PBEsol run on Si2 Sr1 (space group Pnma) finished: electron band mass = 0.34 m_0
HISS+SOC run on K2 O4 Pb1 Zn1 (space group P2/m) finished: calculated minimum direct energy gap = 3.782 eV, harmonic mean of the directional hole effective masses = 1.284 m_0, GH = 43.92 GPa, Hill Young's modulus EH = 115.0 GPa, νH = 0.309, longitudinal sound speed in the polycrystalline material = 5.069 km s⁻¹
HSE06 run on Al2 Cu1 Ti1 (space group P4/mmm) finished: average volume per atom = 14.6 Å^3/atom
PET-OMat-S (machine-learned potential) run on Ge2 O8 Sc1 Ta1 (space group I-4m2) finished: K0 = 197 GPa
r²SCAN run on Ag3 Ni2 (space group R-3m) finished: average volume per atom = 14.6 Å^3/atom
r²SCAN run on C1 Cd1 N2 (space group R-3m), +2.4% shear strain between [11-20] and [1-100] finished: static dielectric constant ε0 = 11.1
PBEsol run on Gd3 Rh1 Zn2 (space group P4/mmm) finished: average volume per atom = 21.4 Å^3/atom
LDA run on InGaBAlP4 (space group Pm), -3.6% uniaxial strain along [001] finished: strain energy Es = 11.64 meV atom⁻¹, longitudinal stress in uniaxial tension (+) or compression (−) = -5.412 GPa
PBEsol+DMFT run on Co1 Cu2 Ru2 (space group Immm), on the lattice of Ru2Rh2Co finished: maximum dynamically screened moment of a d shell in the paramagnetic state = 0.715 μB, maximum equal-time d-shell moment = 1.636 μB, mass enhancement factor = 1.656
r²SCAN run on Se1 Ti1 (space group P-6m2) finished: average volume per atom = 17.1 Å^3/atom [experiment: Se1 Ti1 (P63/mmc): volume = 17.06 Å³/atom (diffraction)]
LDA run on Na1 P1 Zn1 (space group P63/mmc) finished: electron band mass = 0.13 m_0
PBEsol run on Nb2 Ti1 V1 (space group F-43m) finished: K0 = 164 GPa
MS-PBEl run on Cu1 Hf1 Ta1 (space group P4/nmm) finished: formation energy from the elements = -0.09 eV atom⁻¹
GFN1-xTB (tight binding) run on ordered Sn0.5Ge0.5 (space group P-3m1), at 4 GPa (remark: without LO-TO splitting) finished: maximum zone-center phonon frequency (no LO-TO splitting) = 245 1/cm
vdW-DF-cx run on Al2 La6 O1 (space group Fm-3m) finished: DOS near EF (about ±0.2 eV) = 1.016 states/eV per atom
PET-OMAD-S (machine-learned potential) run on KLiZnTe2 (space group I-4m2) finished: formation energy from the elements = -0.83 eV atom⁻¹